DFT results

| Formula | Space group | Method | Average volume per atom [Å3/atom] | expt. |
|---|---|---|---|---|
| GeO2 | Fddd | PBEsol | 10.5 | GeO2 (P42/mnm): volume 9.26 Å³/atom (diffraction) |